tetragonal TiPbO₃ by HSE06 → formation energy -2.38 eV per atom; vs lab value: formation enthalpy = -286.5 kcal/mol (distorted CaTiO3 type, 298 K)
Co2Si (Pnma) by optB86b-vdW → lattice constant a 4.850 Å, lattice constant b 3.692 Å, lattice constant c 7.011 Å; vs lab value: a = 4.906, b = 3.729, c = 7.09 Å (powder, Guinier X-ray diffraction, on the paper's own axes)
B1 KCl by SCAN → formation energy -2.26 eV per atom; vs lab value: formation enthalpy = -436.75 kJ/mol, or -2.2633 eV/atom (298.15 K)
rhombohedral WCl₆ (R-3, No. 148) by HSE06+D3 → volume 25.3 Å³ per atom; vs lab value: volume = 25.50 Å³/atom (diffraction)
body-centered tetragonal In by PBEsol → longitudinal speed of sound 2.75 km/s, transverse speed of sound 1.06 km/s, Debye temperature 119 K; vs lab value: longitudinal speed of sound = 2.56 km/s (polycrystal, 293 K), transverse speed of sound = 0.91 km/s, Debye temperature = 109 K (0 K, calorimetric)
rhombohedral CdCl₂ (R-3m, No. 166) by BEEF-vdW → lattice constant a 3.937 Å, lattice constant c 18.437 Å; vs lab value: a = 3.854, c = 17.46 Å (hexagonal)
TlCr5Se8 (C2/m) by HSE06 → spin moment of Cr 3.03 μB
wurtzite AlN (P6₃mc, No. 186) by revPBE+D3 → formation energy -1.42 eV per atom; vs lab value: formation enthalpy = -76.5 kcal/mol (298 K)